In the lab, Ba5Ta4O15 (P-3m1) shows an optical gap of 3.97 eV (hexagonal layered perovskite, powder, 298 K, UV-vis diffuse reflectance). hexagonal perovskite Ba5Ta4O15 was studied in r2SCAN, where its calculated band gap equals 3.56 eV.

Within revTPSS, α-KHF2 is found to have a calculated band gap of 7.37 eV.

In the lab, Bi2Hg3S2Cl8 (C2/m) shows an optical gap of 3.26 eV (at an unstated temperature, by optical measurement). Within PBEsol-1/2, Bi2Hg3S2Cl8 (C2/m) (on the r2SCAN+rVV10 structure) is found to have a calculated band gap of 3.72 eV.

rock-salt BaTe (on the r2SCAN+rVV10 structure) was studied in HSE06, where its calculated band gap equals 2.30 eV.

Experimentally, BaMn2As2 (I4/mmm) has a band gap of 0.86 eV (single crystal, infrared transmission). Within G0W0 from r²SCAN with spin-orbit coupling, BaMn2As2 (I4/mmm) (on the r2SCAN structure) is found to have a calculated band gap of 0.64 eV.

Experiment gives RbPb2Br5 (I4/mcm) an optical gap of 3.51 eV (tetragonal layered, powder, optical absorption spectroscopy). RbPb2Br5 (I4/mcm) (on the r2SCAN+rVV10 structure) was studied in PBE0, where its calculated band gap equals 4.50 eV.

In experiments on RbI (Fm-3m), the band gap is 6.1 eV (rocksalt). Within r²SCAN0, rock-salt RbI is found to have a calculated band gap of 5.84 eV.

Experimentally, YPO4 (I41/amd) has an optical gap of 8.55 eV (powder, 7 K, exciton peak in VUV luminescence excitation spectrum). xenotime YPO4 (I41/amd) (on the r2SCAN structure) was studied in LAK, where its calculated band gap equals 6.66 eV.